Computed values

formula; symmetry; system; experiment; functional; remark; result
Zr6NiGe2; P-62m; -; -; DFT-r2SCAN; -; formation energy -0.6 eV/atom
FeCoPd4Ni10; C2/m; +0.5% uniaxial strain along [010]; -; DFT-PBEsol; -; "lattice constant a 5.517 Å; lattice constant b 15.07 Å; lattice constant c 5.094 Å; density 9.952 g/cm³; mean distance to the nearest neighbour 2.458 Å; shortest distance from Ni to its first shell of neighbours 2.427 Å"
Ti₄RuAu; P4/mmm; +3.6% uniaxial strain along [001]; -; DFT-r2SCAN; -; "lattice constant a 3.009 Å; lattice constant c 10.82 Å; density 8.294 g/cm³; mean distance to the nearest neighbour 2.751 Å; shortest distance from Ru to its first shell of neighbours 2.645 Å; longest distance from Ru to its first shell of neighbours 2.645 Å"
Lu₂ScAlO₆; C2/m; -; -; CAM-B3LYP; -; calculated smallest direct gap 8.751 eV
sphalerite (zinc sulphide); -; -; formation enthalpy -205.2 kJ/mol (cubic, 298 K); rVV10; -; formation energy -0.9 eV/atom
NiAuCo₃In; P6̄m2; -; -; DFT-PBEsol; -; magnetic moment 0.8 μB/atom
AgCuIn₂; P6̄m2; on the lattice of PdCuIn2; -; DFT-r2SCAN; -; "mean distance to the nearest neighbour 2.721 Å; mean distance from the Ag site to its 12 nearest neighbours 3.017 Å"
C₁₀H₆Br₂AgI₄N₂; P1̄; at 2 GPa; -; HSE06+D3(BJ); doubtful: the average over energy may be far from the value at the Fermi level itself, and can even change the other way; density of states within about 0.4 eV of the Fermi level 0.113 states/eV per atom
HgPbZn8Se6Te4; C2; -; -; DFT-HSE06; -; mean distance from the Pb site to its 4 nearest neighbours 2.973 Å
rocksalt yttrium arsenide; Fm3̄m; -; -; DFT-PBEsol; -; "Poisson's ratio (Hill average) 0.232; longitudinal speed of sound in a polycrystal 5.200 km/s; transverse speed of sound in a polycrystal 3.072 km/s; elastic Debye temperature 352.4 K"
L10 CoPt; P4/mmm; -; ordered moment 1.7 μB (for Co, on a powder); DFT (LDA); -; "density of states within about 0.2 eV of the Fermi level 1.183 states/eV per atom; mean Fermi velocity 3.787 10⁵ m/s; spin polarisation near the Fermi level -50.83 %; largest spin moment on one atom 1.667 μB"
Co₃Cu₂AgSb₆; R3̄; -; -; DFT-r2SCAN; -; density of states within about 0.4 eV of the Fermi level 0.591 states/eV per atom
VW₂Se₆; P3̄1m; -; -; rVV10; -; formation energy -0.4 eV/atom
NbMo3Se3Te5; P3m1; -; -; rev-vdW-DF2; -; "density 7.327 g/cm³; mean distance to the nearest neighbour 2.660 Å; lattice constant a 3.468 Å; lattice constant c 27.32 Å; mean distance from the Nb site to its 6 nearest neighbours 2.784 Å"
HfTa₂VC₃; R3m; -1% biaxial strain in the (0001) plane; -; DFT-PBEsol; -; volume 12 Å³/atom
BaLaCuS₂Se; Cmcm; -1.5% biaxial strain in the (100) plane; -; DFT-r2SCAN; -; "longest distance from La to its first shell of neighbours 2.924 Å; strain normal to the (100) plane 0.780 %"
ScGeNO₂; Imma; -; -; DFT-PBEsol; -; formation energy -1.8 eV/atom
Ce₂ZnNiN; P4/mmm; -; -; DFT-PBEsol; -; formation energy -0.4 eV/atom
Co6InGa3Al2; Cm; -; -; DFT-r2SCAN; -; volume 12 Å³/atom
Sr₂CrTaO₆; P4/mbm; -; -; LDA+U; not the ground state; largest spin moment on one atom 2.743 μB
Ti2IrGa3; R-3m; -; -; PET-OMat-S (machine-learned potential); -; formation energy -0.5 eV/atom
Cs₂SrSnGeSe₄; Cm; -; -; mBJ; -; electron effective mass 0.52 m_e
La₂Pd₄CuGa₃; P4̄m2; -; -; PET-OMat-S (machine-learned potential); -; lowest optical phonon at the zone centre (negative if imaginary) 33.27 cm⁻¹
C6Cl4O2; P21/c; -; -; HSE06+D3; -; calculated smallest direct gap 2.630 eV